First-principles data

According to MACE-MPA-0 (machine-learned potential), tetragonal IrO$_{2}$ (space group P4$_{2}$/mnm) (under biaxial strain of +0.75% in the (001) plane) (remark: without LO-TO splitting) has a top zone-centre optical mode of 643 cm^-1. When unstrained IrO2 (rutile, P42/mnm) is measured, the highest zone-centre phonon is 752 cm⁻¹ (Raman scattering). At the r²SCAN level, orthorhombic Nb$_{3}$MoO$_{8}$ (space group Cmmm) shows an enthalpy of formation of -2.6 eV/atom. According to GGA-PBE, rhombohedral Sc$_{3}$AlO$_{6}$ (space group R3) has a lowest zone-centre optic mode frequency (negative when imaginary) of 206.6 cm^-1, a direction-averaged optical dielectric constant of 4.503, a static refractive index n(0) averaged over directions of 2.122 and a n$_{e}$ − n$_{o}$ of -0.073. According to GGA-PBEsol, orthorhombic MgZnSiO$_{4}$ (space group Imma) has an average electron effective mass of 0.34 m0. According to GGA-PBEsol, a two-dimensional (2D) nanosheet of CuTe (biaxial in-plane strain ε = +0.5%) has a lowest zone-centre optic mode frequency (negative when imaginary) of 69.61 cm^-1. According to GGA-PBE, orthorhombic Ru$_{5}$Rh (space group Pmm2) has a DOS within ~0.4 eV of E$_{F}$ of 0.920 states/eV per atom. At the rev-vdW-DF2 level, rutile (TiO$_{2}$) (sheared by +1.5% between the [001] and [100] axes) (remark: doubtful: the cell may not be fully relaxed) shows a directionally averaged hole effective mass (harmonic mean) of 2.904 m0, a total energy per atom referenced to zero strain of 0.814 meV/atom and a tangential stress of 1.784 GPa. In the lab, unstrained TiO2 (anatase, I41/amd) shows a hole mass of 0.8 m_e. According to DFT-LDA, rhombohedral CuBiTe$_{2}$ (space group R3m) has an enthalpy of formation of 0.1 eV/atom. Experimentally, CuBiTe2 (phase not stated) has a formation enthalpy of -61.3 kJ/mol (298 K, EMF). According to GGA-PBEsol, NaO (space group Immm) (-2.4% biaxial strain in the (010) plane) has a directionally averaged hole effective mass (harmonic mean) of 2.703 m0. At the GGA-PBE level, cubic RhGe (space group Pm-3m) (sheared by +4.5% between the [110] and [001] axes) shows a calculated band gap E$_{g}$ of 0.0 eV. Measurements on unstrained RhGe (P213) find a band gap of 0 eV (metallic, no gap). According to PBE0, Cs2PtBr3F3 (space group Fmm2) (on the lattice of Cs2PtCl3F3) has a calculated direct gap E$_{g}$,dir of 3.442 eV. According to PET-OMAD-S (machine-learned potential), monoclinic wolframite ScNbO$_{4}$ (under biaxial strain of +1% in the (001) plane) has a total energy per atom referenced to zero strain of 2.078 meV/atom and a mean biaxial stress (tension positive) of 2.818 GPa. At the GGA-PBEsol level, hexagonal NaSnN (space group P6$_{3}$mc) (-1% axial strain in the [0001] direction) shows a V/N of 17 Å3/atom. In experiments on unstrained NaSnN (P63mc), the volume is 17.44 Å³/atom (220 K, diffraction). At the GGA-PBEsol level, triclinic Li$_{2}$ZnTiH$_{8}$ (space group P-1) (-1.5% axial strain in the [001] direction) (remark: doubtful) shows a directionally averaged hole effective mass (harmonic mean) of 1.281 m0. According to r²SCAN, a two-dimensional (2D) nanosheet of SrGeO$_{2}$ has a conduction band minimum below the vacuum level of 0.7 eV. At the DFT-LDA level, FeIn2S4 (space group Fd-3m) (spins alternating (001) planes) (remark: doubtful: it includes the strain energy of another functional's geometry) shows a relative energy vs. the run started from ferromagnetic order of 18.38 meV per Fe atom. According to PET-MAD-S 1.6 (machine-learned potential), monoclinic ordered GaAs$_{0.25}$P$_{0.25}$Sb$_{0.5}$ (space group Pm) has a bulk modulus K of 58 GPa. According to GGA-PBE, orthorhombic In$_{2}$B (space group Pnnm) has a DOS within ~0.2 eV of E$_{F}$ of 0.331 states/eV per atom. At the GGA-PBE level, orthorhombic ordered SnS$_{0.8}$Se$_{0.2}$ (space group Immm) (at the lattice parameters of Pb$_{5}$S$_{4}$Se) shows a mean nearest-neighbor separation of 2.993 angstrom and a mean distance between the tin site and the 6 closest atoms of 3.025 angstrom. At the GGA-PBEsol level, monoclinic Ag$_{3}$AuCu$_{2}$Sn$_{2}$ (space group Pm) (under biaxial strain of +1.5% in the (010) plane) shows a DOS within ~0.2 eV of E$_{F}$ of 0.263 states/eV per atom and a mean biaxial stress (tension positive) of 1.342 GPa. According to r²SCAN, orthorhombic TaMnB$_{2}$ (space group Amm2) (under biaxial strain of +1.5% in the (010) plane) has a magnetic moment per atom of 0.6 μ_B/atom. At the PBE+U level, Cs2KCoO3 (space group P21/c) shows a V/N of 23 Å3/atom. According to PET-OMAD-S (machine-learned potential), hexagonal Be (space group P6$_{3}$/mmc) ((0001)-plane biaxial strain: +1.6%, cell clamped out of plane) has a lowest zone-centre optic mode frequency (negative when imaginary) of 461.8 cm^-1. According to GGA-PBEsol, orthorhombic Mn$_{2}$AlC$_{2}$ (space group Cmmm) (at the lattice parameters of Mn$_{2}$AlB$_{2}$) has a DOS within ~0.2 eV of E$_{F}$ of 0.518 states/eV per atom, a spin polarisation of the electronic states near the Fermi level of 18.15 % and a largest single-site spin moment (m$_{max}$) of 1.377 μB.